According to DFT-HSE06, BiLiO₃ (Pnna, no. 52) has a magnetic moment of 0.00 μB per atom. According to r2SCANh, Zn₂Cd₂PSe₂Br (P222₁, no. 17) has a magnetic moment of 0.00 μB per atom. According to DFT-r2SCAN, CoSbTe (P2₁/c, no. 14) has a magnetic moment of 0.00 μB per atom. At the DFT-r2SCAN level, MnTa₄₈Si₁₅ (P1, no. 1) (remark: the magnetic order is undecided) shows a magnetic moment of 0.03 μB per atom. At the r2SCAN+U level, Ti₄O₅ (I4/m, no. 87) shows a magnetic moment of 0.00 μB per atom. At the DFT-r2SCAN level, LaCoGe (P213) shows a magnetic moment of 0.00 μB per atom. According to DFT-HSE06, Sn₂MnO₅ (P1̄, no. 2) has a magnetic moment of 0.00 μB per atom. At the DFT-r2SCAN level, TiCuZn2 (P4/mmm) shows a magnetic moment of 0.00 μB per atom. At the DFT-r2SCAN level, Au₂Zr₃C₂ (R3̄m, no. 166) shows a magnetic moment of 0.00 μB per atom. At the DFT-r2SCAN level, Hf₃Sc₂C₂N₃ (I4/mmm, no. 139) shows a magnetic moment of 0.00 μB per atom. According to DFT-r2SCAN, ZnSCl₂ (C2, no. 5) has a magnetic moment of 0.00 μB per atom. According to DFT-r2SCAN, WZn₄N₄Te (I4̄, no. 82) has a magnetic moment of 0.00 μB per atom. At the r2SCAN+rVV10 level, Mg₈Se₂S₅Cl₂ (Immm, no. 71) shows a magnetic moment of 0.00 μB per atom. According to r2SCAN+rVV10, GaHgS₂Cl (P2₁, no. 4) has a magnetic moment of 0.00 μB per atom. At the r2SCAN+rVV10 level, W₂AgS₄I (P2/c, no. 13) shows a magnetic moment of 0.00 μB per atom. At the HSE06+D3 level, Ge₂As₂S₆ClF (Cm, no. 8) shows a magnetic moment of 0.00 μB per atom. At the DFT-PBEsol level, MgF₂ (I4₁/amd, no. 141) shows a magnetic moment of 0.00 μB per atom. At the DFT-r2SCAN level, Ni₂AcB₂C (I4/mmm, no. 139) shows a magnetic moment of 0.00 μB per atom. According to r2SCAN+rVV10, Ca2Y2As2SeS (I4/mmm) has a magnetic moment of 0.00 μB per atom. At the r2SCAN+rVV10 level, Li₃Ga₂O₆B (Cmc2₁, no. 36) shows a magnetic moment of 0.00 μB per atom. At the r2SCAN+rVV10 level, CsSc5Hf2S12 (C2/m) shows a magnetic moment of 0.00 μB per atom. According to HSEsol, Sn₁₂Cd₆Mg₆P₂₃H (P1, no. 1) has a magnetic moment of 0.00 μB per atom. At the rev-vdW-DF2 level, TaZrS₄ (P2/m, no. 10) shows a magnetic moment of 0.00 μB per atom. According to DFT-r2SCAN, alpha-NaFeO2 (R-3m) has a magnetic moment of 0.00 μB per atom. As measured, NaFeO2 (R-3m) has a saturation moment per atom of 1.25 μB (in a saturating field, pulsed-field magnetization to 25 T). At the DFT-r2SCAN level, CdNi₄Pr (F4̄3m, no. 216) (remark: 4f moments left out) shows a magnetic moment of 0.12 μB per atom. According to DFT-PBEsol, AlB2-type CrB₂ has a magnetic moment of 0.00 μB per atom. At the DFT-r2SCAN level, ScK₃As₂ (Ibam, no. 72) shows a magnetic moment of 0.00 μB per atom. At the DFT-r2SCAN level, Rh₂GeAs (Pmn2₁, no. 31) shows a magnetic moment of 0.00 μB per atom. At the DFT-r2SCAN level, PuY₃Ge₃ (C2, no. 5) shows a magnetic moment of 0.00 μB per atom. According to rev-vdW-DF2, PtBr2F2 (C2/c) has a magnetic moment of 0.00 μB per atom. At the r2SCAN+U level, Ca₄Ni₃ScP₈O₂₈ (P1, no. 1) (remark: the magnetic order is undecided) shows a magnetic moment of 0.07 μB per atom. According to r2SCAN+D4, As₁₅F₇₉CO (Cm, no. 8) has a magnetic moment of 0.00 μB per atom.